With GGA-PBE, we obtain for TiTeO4 [Cmmm, No. 65] (remark: without LO-TO splitting) a highest optical phonon frequency at Γ of 647 cm-1.

Calculations on BiSbSe3 [R3m, No. 160] (R3m order with 50% unlike pairs) with PBE+D3(BJ) yield a heat of formation of -0.3 eV/atom.

Calculations on Ni2AgSn [Fm-3m, No. 225] (+2.4% biaxial strain in the (111) plane) with revPBE (remark: doubtful: it includes the strain energy of another functional's geometry) yield an E(ε) − E(0) of 4.547 meV/atom.

Calculations on cubic monostrontium ruthenate [Pm-3m, No. 221] with GGA-PBEsol yield a heat of formation of -1.8 eV/atom.

As measured, unstrained Ge (4-layer polytype, P63/mmc) has a highest zone-centre phonon of 299 cm⁻¹ (powder, Raman). Calculations on hexagonal-diamond germanium [P6_3/mmc, No. 194] (+2.4% biaxial strain in the (0001) plane) with GGA-PBE (remark: without LO-TO splitting) yield a highest optical phonon frequency at Γ of 272 cm-1.

Calculations on L12 TaIr3 [Pm-3m] with GGA-PBE yield a density of states within about 0.2 eV of the Fermi energy of 0.379 states/eV per atom, a ⟨vF⟩ of 5.911 10⁵ m/s, a GH of 203.5 GPa, an E_VRH of 506.4 GPa, a stiffness matrix element C11 of 522.0 GPa and a stiffness matrix element C12 of 234.2 GPa.

With SevenNet-l3i5 (machine-learned potential), we obtain for NiMnSb [I-4m2, No. 119] (remark: not the ground state) a heat of formation of -0.2 eV/atom.

With SCAN, we obtain for Zr2CN [C2/c] (remark: doubtful: it includes the strain energy of another functional's geometry) a relative energy E_rel (reference: Pmmn ordering) of -1.189 meV/atom.